Computed values

anisotropic Eliashberg theory in r²SCAN predicts that KNb4O5F (space group P4/mmm) has a superconducting temperature by anisotropic Eliashberg theory in r2SCAN of 0.0 K.
r²SCAN+rVV10 gives Bi1 Cl6 K1 Tl2 (space group R-3, rhombohedral) a lowest optical vibration of 36 cm⁻¹ and a top vibration frequency of 263 cm⁻¹.
r²SCAN+rVV10, from the Fermi surface predicts that I2 Li1 Ru1 Y2 (space group P-3m1, trigonal) has a mean plasma frequency of 2.48 eV.
r²SCAN, for one domain at 0 K predicts that Br4 Li2 Mg1 (space group Pc, monoclinic) has a size of the longitudinal piezoelectric coefficient d along c of 15.9 pC/N.
DFT-r2SCAN gives Na1 O4 V1 Zn1 (space group I-4, tetragonal) a magnetic moment of 0.00 μB per atom.
r²SCAN+rVV10 predicts that As1 Mg1 (space group F-43m, cubic) has a width of the clear window above the lowest plasmon of 1.31 eV, a width of the hyperbolic range of photon energy of 0.00 eV, a chroma C* of 35, a lightness L* of 75, a redness a* of 3 and a yellowness b* of 35.
HSE06+D3 predicts that Br14 Pb4 Sr4 Te1 (space group Imm2, orthorhombic) has a volume of 29.8 Å³ per atom.
DFT-r2SCAN gives Li5P (space group P-3m1) a formation energy of -0.45 eV per atom.
DFT-r2SCAN gives In1 Lu1 Pb1 S4 (space group Pnma, orthorhombic) a calculated least direct gap of 2.26 eV.
DFT-r2SCAN predicts that Hg1 In2 Se4 (space group I-42m, tetragonal) has a formation energy of -0.60 eV per atom.
r²SCAN+rVV10 predicts that rocksalt TaC has a formation energy of -0.72 eV per atom. Experiment gives TaC (Fm-3m) a formation enthalpy of -144.63 kJ/mol (298 K).
r²SCAN with spin-orbit coupling predicts that Al1 O6 Sb2 Sc1 (space group R3, rhombohedral) has a spin splitting at the valence edge in r2SCAN of 0.000 meV, a Rashba coefficient of the valence edge in r2SCAN of 0.04 eV Å, a spin splitting at the conduction edge in r2SCAN of 40 meV and a valley splitting of the valence edge in r2SCAN of 0.000 meV.
r²SCAN+U gives Co2 Fe1 Li1 O6 (space group P1, triclinic) a calculated band gap of 1.34 eV.
r²SCAN+rVV10 gives B2 Na2 O7 Sb2 (space group P-3m1, trigonal) a magnetic moment of 0.00 μB per atom.
DFT-r2SCAN predicts that cubic Laves phase ThRu2 has a volume of 18.6 Å³ per atom. In experiments on ThRu2 (Fd-3m), the volume is 18.67 Å³/atom (diffraction).
DFT-r2SCAN predicts that Tb1 Tl7 (space group Fm-3m, cubic) (remark: 4f moments left out) has a magnetic moment of 0.00 μB per atom.
DFT-HSE06 predicts that O12 P3 Rb1 Ti2 (space group R-3c, rhombohedral) has a calculated least direct gap of 4.53 eV.
a symmetry test for polarity (on r²SCAN+rVV10's structure) predicts that Br2 Cl6 I3 Sb1 (space group P-1, triclinic) has an ideal switching field of 0.0 MV/cm.
DFT-PBEsol predicts that C1 Y3 Zn1 (space group Cmcm, orthorhombic) (wavelength: 532, thickness: 10) has a least plasma energy over polarisations of 1.70 eV, a ratio of the second-greatest to the greatest of the three principal plasma energies of 0.73, a reflectance at 532 nm of 43 %, a plasmonic quality −ε1/ε2 at 532 nm of 0.01, a lightness L* of 72 and a redness a* of 2.
DFT-r2SCAN gives Cu1 Fe2 Pd1 (space group I4/mmm, tetragonal) a root-mean-square Fermi velocity of 6.05 10⁵ m/s and an excess of the majority spin's squared plasma frequency over the minority's of 24.3 eV².
isotropic Eliashberg theory in PBEsol predicts that YbIrIn5 (space group P4/mmm) has a superconducting temperature by isotropic Eliashberg theory of 0.0 K.
r²SCAN+rVV10 predicts that Ag4 Nb1 S2 (space group P321, trigonal) has a share of sunlight that a flat surface absorbs of 45 %, a plasmonic quality −ε1/ε2 at 633 nm of 0.19, a reflectance at 633 nm of 49 %, a transmittance of daylight through a film 10 nm thick of 39 %, a contrast of the reflectance between polarisations at 633 nm of 28 points and a ratio of the second-greatest to the greatest of the three principal plasma energies of 1.
DFT-r2SCAN gives Al3 O6 Sc1 (space group Cm, monoclinic) a formation energy of -3.39 eV per atom.
DFT-r2SCAN gives Ag1 Al1 Se2 (space group P-4m2, tetragonal) a static permittivity behind the polarons of 8.4.